Simulation summary

Q: What does PET-OMAD-S+D3(BJ) (machine-learned potential) give for lisitsynite (KBSi2O6) (at 1.5 GPa)?
A: The volume per atom is 12 Å³ per atom.
In experiments on KBSi2O6 (P212121) at ambient pressure, the volume is 12.23 Å³/atom (diffraction).

Task: estimate the PBE result for 2H-aluminum phosphide.
Answer: calculated smallest direct gap 2.345 eV
Measurements on AlP (F-43m) find a smallest direct gap of 3.6 eV (298 K).

Task: estimate the PBE result for YScFe4 (F-43m) (-1.5% biaxial strain in the (001) plane).
Answer: total magnetic moment per atom 1.0 Bohr magnetons per atom

Task: estimate the PET-OMAD-S (machine-learned potential) result for cubic Zr2CuSe4 (Fd-3m) ((110)-plane biaxial strain: +1%, cell clamped out of plane).
Answer: energy difference ΔE with respect to the unstrained lattice 2.402 meV/atom and half-trace of the in-plane stress tensor (compression negative) 1.696 GPa

Task: estimate the PBEsol result for InAlN2 (P3m1).
Answer: bulk modulus B_0 162 GPa

Task: estimate the PBE result for hexagonal CsBa2AsCl2 (P-6m2) (uniaxially strained by +0.75% along [11-20]) (remark: without LO-TO splitting).
Answer: highest phonon wavenumber at q = 0 (without LO–TO splitting) 160 cm-1

Task: estimate the PET-OMat-S (machine-learned potential) result for orthorhombic Ga4PAs3 (Pmm2).
Answer: ΔH_f -0.3 eV/atom

Q: What does PBE+D3(BJ) give for trigonal LiZr3Se6 (P-3m1)?
A: The ΔH_f is -1.4 eV/atom.

Task: estimate the PBEsol result for trigonal Mg2AsCl (P3m1) ((0001)-plane biaxial strain: +2.4%).
Answer: lattice constant a 4.129 angstrom, c-axis length 6.414 angstrom, mass per unit volume 2.788 g/cm3, average nearest-neighbor distance ⟨d_NN⟩ 2.547 angstrom, shortest center-to-vertex distance in the As coordination polyhedron 2.620 angstrom and largest As–ligand distance in the first coordination shell 2.712 angstrom

Q: What does PBEsol give for monoclinic Lu4InNbO10 (Cc) (remark: doubtful: it includes the strain energy of another functional's geometry)?
A: The ΔH_f is -3.1 eV/atom.

Task: estimate the PW91 result for rhombohedral ScGaN2 (R-3m) (remark: doubtful: it includes the strain energy of another functional's geometry).
Answer: energy relative to the Fd-3m ordering -5.798 meV/atom

Q: What does PET-OMat-S (machine-learned potential) give for hexagonal ZrSiC2 (P63mc)?
A: The volume per atom is 14 Å³ per atom.

Q: What does PBEsol give for monoclinic ZrTi2PdSi4 (Pm) ((010)-plane biaxial strain: +1%)?
A: The average DOS within approximately ±0.2 eV of the Fermi level is 0.655 states/eV per atom, the energy difference ΔE with respect to the unstrained lattice is 2.112 meV/atom and the half-trace of the in-plane stress tensor (compression negative) is 2.104 GPa.

Q: What does PBE0 give for orthorhombic CsSnClI2 (Pmmm) ((001)-plane biaxial strain: +1%)?
A: The calculated bandgap energy is 2.8 eV.

Task: estimate the PBE+D3(BJ) result for 2H-tungsten diselenide (uniaxially strained by -3% along [0001]).
Answer: volume per atom 19 Å³ per atom
As measured, unstrained WSe2 (P63/mmc) has a volume of 20.26 Å³/atom (diffraction).

Task: estimate the PBEsol result for tetragonal In2PSb (P-4m2).
Answer: volume per atom 24 Å³ per atom

Task: estimate the PBEsol result for a sheet of BiSbSeTe2.
Answer: calculated smallest direct gap 0.959 eV

Q: What does GFN1-xTB (tight binding) give for orthorhombic In4NAs3 (Cmmm)?
A: The volume per atom is 18 Å³ per atom.

Task: estimate the PBE result for Ce2AsO2 (I4/mmm).
Answer: total magnetic moment per atom 0.2 Bohr magnetons per atom

Q: What does PBEsol give for rhombohedral Ta2MoCo9 (R-3m)?
A: The volume per atom is 11 Å³ per atom.

Task: estimate the SevenNet-l3i5 (machine-learned potential) result for monoclinic Na3Fe3GeO8 (P2/m).
Answer: volume per atom 12 Å³ per atom

Task: estimate the PET-OMat-S (machine-learned potential) result for Ta5C6 (P63/mcm).
Answer: volume per atom 12 Å³ per atom

Q: What does PBEsol give for monoclinic CdHfO3 (cadmium hafnate) (C2/m) (remark: doubtful)?
A: The average nearest-neighbor distance ⟨d_NN⟩ is 2.065 angstrom, the lattice constant a is 12.01 angstrom and the mean bond length between the Hf site and its 6 nearest neighbours is 2.109 angstrom.

Task: estimate the PBE result for tetragonal BaPbRu2O6 (P4/nbm) (remark: doubtful: it includes the strain energy of another functional's geometry).
Answer: ΔH_f -1.3 eV/atom

Task: estimate the PET-OMAD-S (machine-learned potential) result for trigonal AsCuS2 (P3m1) (remark: without LO-TO splitting).
Answer: highest phonon wavenumber at q = 0 (without LO–TO splitting) 366 cm-1

Q: What does PBEsol give for hexagonal Li6CSe (P-6m2) (at 12 GPa)?
A: The volume per atom is 11 Å³ per atom.

Task: estimate the PBE result for trigonal WTiS2Te2 (P3m1) (remark: doubtful: it includes the strain energy of another functional's geometry).
Answer: ΔH_f -0.6 eV/atom

Q: What does r2SCAN give for HfZr3O8 (Amm2)?
A: The volume per atom is 11 Å³ per atom.

Task: estimate the PBEsol result for trigonal Hg2SSe (P3m1).
Answer: bulk modulus B_0 55 GPa

Q: What does PET-OMat-S (machine-learned potential) give for orthorhombic ZrTi2VO8 (Cmm2)?
A: The volume per atom is 11 Å³ per atom.

Q: What does MS2 give for cubic Ag2NiSn (Fm-3m) (constrained to the Cu2NiSn lattice)?
A: The average DOS within approximately ±0.2 eV of the Fermi level is 0.342 states/eV per atom, the mean Fermi velocity ⟨v_F⟩ is 9.384 10⁵ m/s and the largest local spin magnetic moment μ_spin is 0.000 μB.

Q: What does r²SCAN+D3(BJ) give for trigonal Sn3N4 (tin nitride) (P31c)?
A: The calculated smallest direct gap is 0.730 eV.
Experimentally, Sn3N4 (γ, spinel, Fd-3m) has a band gap of 1.55 eV.